DFT results

When In₃GaN₄ in Pm is calculated with LDA, the volume is 13.9 Å³/atom.

When sinoite (Si₂N₂O) is calculated with r²SCAN, the volume is 11.9 Å³/atom. When it is measured, the volume is 11.82 Å³/atom (diffraction).

We ran PET-MAD-S 1.6 (machine-learned potential) on 6H-SiC in P63mc (started as P63mc (form 2)) and found that its volume is 10.4 Å³/atom. In the lab, SiC (P63mc) shows a volume of 10.36 Å³/atom (6-layer polytype, diffraction).

We ran EAM (force field) on FeCo₃ in Pmm2 and found that its volume is 11.2 Å³/atom.

When δ-WC is calculated with PBE, the volume is 10.5 Å³/atom. In experiments on it, the volume is 10.32 Å³/atom (diffraction).

When Sr₂GaTaO₆ in Fm-3m is calculated with PBEsol, the volume is 12.3 Å³/atom. Experiment gives Sr2GaTaO6 (I4/m) a volume of 12.27 Å³/atom (298 K, diffraction).

We ran PET-MAD-S 1.6 (machine-learned potential) on Li₂AuSn in F-43m and found that its volume is 17.0 Å³/atom. In experiments on Li2AuSn (F-43m), the volume is 16.68 Å³/atom (diffraction).

We ran SevenNet-0 (machine-learned potential) on HgZn₄S₅ in R3m and found that its volume is 21.5 Å³/atom.

We ran GFN1-xTB (tight binding) on β-Ga₂O₃ in C2/m (+4.5% strain applied along the [100] axis) and found that its volume is 11.4 Å³/atom. In the lab, unstrained Ga2O3 (C2/m) shows a volume of 10.44 Å³/atom (273 K, diffraction).

We ran r2SCAN+rVV10 on 1T-HfSe₂ and found that its volume is 25.2 Å³/atom.

When Ga₃NPAs in Cm is calculated with PET-MAD-S 1.6 (machine-learned potential), the volume is 17.6 Å³/atom.

When AlGaZnO₄ in R3m is calculated with SevenNet-0 (machine-learned potential), the volume is 10.6 Å³/atom.

When LaYAl₂O₆ in P4/mmm (under 1.5 GPa) is calculated with PET-OMat-S (machine-learned potential), the volume is 10.6 Å³/atom.

We ran MACE-MPA-0 (machine-learned potential) on Y2Fe5Ni5 in Amm2 (+3% biaxial strain in the (001) plane) and found that its volume is 14.8 Å³/atom.

When In₂Ga₃As₅ in R3m (ε_biax = +2% in the (0001) plane) is calculated with PBE, the volume is 26.9 Å³/atom.

We ran r²SCAN on YNiC₂ in Amm2 (ε_biax = -1% in the (001) plane) and found that its volume is 12.0 Å³/atom.

When SnS2 in Pa-3 is calculated with PET-MAD-S 1.6 (machine-learned potential), the volume is 21.2 Å³/atom.

When Ti₂NbVN₄ in Pmmm is calculated with PET-OMAD-S (machine-learned potential), the volume is 9.4 Å³/atom.

We ran PBE on PtPdSi₂ in Pmc2₁ (+1.5% strain applied along the [010] axis) and found that its volume is 15.3 Å³/atom.

When InAl2As2Sb in P3m1 is calculated with PET-OMat-S (machine-learned potential), the volume is 27.6 Å³/atom.

When GeBiInSe₄ in I-4m2 is calculated with PET-OMAD-S (machine-learned potential), the volume is 25.2 Å³/atom.

We ran MACE-MPA-0 (machine-learned potential) on YGa₃N₄ in R-3m and found that its volume is 10.9 Å³/atom.

We ran PET-OMat-S (machine-learned potential) on ZrSe₂ in Fm-3m and found that its volume is 24.0 Å³/atom.

We ran PBEsol on orthorhombic ZnGeN₂ in Pna2₁ (ε_biax = +3% in the (001) plane) and found that its volume is 11.9 Å³/atom. Measurements on unstrained ZnGeN2 (Pna21) find a volume of 11.40 Å³/atom (diffraction).